How well do first-principles methods describe GaGeTe (R-3m)?

Density: calculated: rev-vdW-DF2 5.28 g/cm³; DFT-PBEsol 5.4 g/cm³; optB86b-vdW 5.31 g/cm³; DFT-r2SCAN 5.21 g/cm³; DFT-HSE06 5.07 g/cm³; r²SCAN+rVV10 5.4 g/cm³; optB88-vdW 5.19 g/cm³; r²SCAN+D4 5.37 g/cm³; HSE06+D3 5.64 g/cm³; vdW-DF-cx 5.42 g/cm³; DFT-PBE 4.82 g/cm³; r²SCANh 5.24 g/cm³; vdW-DF3-opt2 5.32 g/cm³; PBE+D3(BJ) 5.418 g/cm³ | measured: 5.46 g/cm³ (rhombohedral, calculated from lattice parameters, X-ray); 5.3 g/cm³ (rhombohedral, directly measured, below X-ray density)
Lattice constant a: calculated: r²SCAN+D3(BJ) 4.051 Å; PBE+D3(BJ) 4.07 Å | measured: 4.048 Å (alpha, trigonal layered, 300 K, powder XRD); 4.05 Å (rhombohedral)
Lattice constant c: calculated: PBE+D3(BJ) 34.6 Å; r²SCAN+D3(BJ) 35.05 Å | measured: 34.734 Å (alpha, trigonal layered, 300 K, powder XRD); 34.65 Å (rhombohedral)